First-principles data

Compound; Symmetry; Method; Result; measured
BaCoGa; P21/m, No. 11; r2SCAN+rVV10; "local magnetic moment on Ba -0.05 μB; local magnetic moment on Co 1.55 μB"; -
L21 Co2FeAl; -; DFT-r2SCAN; "local magnetic moment on Co 1.30 μB; local magnetic moment on Fe 2.93 μB; local magnetic moment on Al -0.09 μB"; CoFe0.5Al0.5 (Pm-3m): ordered moment = 1.28 μB (film, 10 nm, for Co, 300 K, XMCD sum rules), ordered moment = 2.68 μB (film, 10 nm, for Fe, 300 K, XMCD sum rules)
MnCoAl2; P4/mmm, No. 123; DFT-r2SCAN; "local magnetic moment on Mn 2.90 μB; local magnetic moment on Co -0.27 μB; local magnetic moment on Al -0.04 μB"; -
KAg2MnBr8; P-1; r2SCAN+U+rVV10; "local magnetic moment on Ag -0.07 μB; local magnetic moment on Mn 4.49 μB"; -
Sr2FePtO6; P21/c; r2SCAN+U; "local magnetic moment on Fe 3.93 μB; local magnetic moment on Pt 0.43 μB"; -
MnCo2; Cmcm, No. 63; DFT-r2SCAN; local magnetic moment on Mn 3.36 μB; -
CrTeSe; C2/m, No. 12; r2SCAN+rVV10; "local magnetic moment on Te -0.20 μB; local magnetic moment on Se -0.17 μB"; -
Ag6MnF12; R-3, No. 148; DFT-r2SCAN; "local magnetic moment on Ag -0.22 μB; local magnetic moment on Mn 2.51 μB"; -
SnVI4; C2/m; r2SCAN+U+rVV10; local magnetic moment on V 2.71 μB; -
CrTiS4; C2/m, No. 12; r2SCAN+rVV10; "local magnetic moment on Cr 2.40 μB; local magnetic moment on Ti 0.07 μB"; -
zircon-type YCrO4; -; DFT-r2SCAN; local magnetic moment on Cr 0.80 μB; -
NiIrO4; I41md, No. 109; DFT-r2SCAN; "local magnetic moment on Ni 1.07 μB; local magnetic moment on Ir -0.07 μB"; -
YFeB; P4/nmm, No. 129; r2SCAN+rVV10; "local magnetic moment on Fe 1.77 μB; local magnetic moment on B -0.13 μB"; -
schreibersite (Fe3P); -; DFT-r2SCAN; local magnetic moment on P -0.08 μB; -
AgAl4Se7; Pmn21, No. 31; r2SCAN+rVV10; local magnetic moment on Ag 0.05 μB; -
Ba2PtGa; R3m, No. 160; r2SCAN+rVV10; "local magnetic moment on Pt 0.06 μB; local magnetic moment on Ga 0.03 μB"; -